compound	space group	system	lab value	functional	result
Ni3In2Bi2	C2/m	-1.2% biaxial strain in the (010) plane	-	PBEsol	lattice constant a 12.40 Å; lattice constant b 4.181 Å; lattice constant c 5.314 Å; density 10.43 g/cm³; mean distance to the nearest neighbour 2.603 Å; shortest distance from Ni to its first shell of neighbours 2.569 Å
CuMnO2	P-1	+3% uniaxial strain along [001]	CuMnO2 (P-1): a = 2.88 Å (2 K, neutron powder diffraction, on the paper's own axes); unstrained CuMnO2 (crednerite, C2/m): density 5.49 g/cm³ (calculated from cell)	PBE	lattice constant a 2.867 Å; lattice constant b 3.160 Å; lattice constant c 6.107 Å; density 5.265 g/cm³; mean distance to the nearest neighbour 1.884 Å; shortest distance from Cu to its first shell of neighbours 1.868 Å
Mn2SeTe	R3m	no spin	-	PBEsol	lattice constant a 3.746 Å; lattice constant c 19.44 Å; density 6.672 g/cm³; mean distance to the nearest neighbour 2.295 Å
Zn2AsBr	R3m	-	-	PBE+D3(BJ)	lattice constant a 4.128 Å; lattice constant c 20.36 Å; density 4.735 g/cm³; mean distance to the nearest neighbour 2.443 Å
Fe3SO6	R3	-	-	r2SCAN	lattice constant a 5.244 Å; lattice constant c 15.04 Å; density 4.110 g/cm³; mean distance to the nearest neighbour 1.754 Å; shortest distance from Fe to its first shell of neighbours 1.813 Å; longest distance from Fe to its first shell of neighbours 2.135 Å
YGdO3	P3m1	-1% uniaxial strain along [1-100]	-	PBEsol	lattice constant a 3.650 Å; lattice constant c 5.821 Å; density 7.211 g/cm³; mean distance to the nearest neighbour 2.268 Å; shortest distance from Gd to its first shell of neighbours 2.215 Å; longest distance from Gd to its first shell of neighbours 2.577 Å
In5Al2P2As5	R3m	+1% uniaxial strain along [0001]	-	PBEsol	lattice constant a 4.170 Å; lattice constant c 72.46 Å; density 4.859 g/cm³; mean distance to the nearest neighbour 2.542 Å; shortest distance from As to its first shell of neighbours 2.462 Å; longest distance from As to its first shell of neighbours 2.657 Å
ordered Ga0.8Al0.2P0.4As0.6	R3m	-	-	LDA	lattice constant a 3.912 Å; lattice constant c 47.93 Å; density 4.649 g/cm³; mean distance to the nearest neighbour 2.378 Å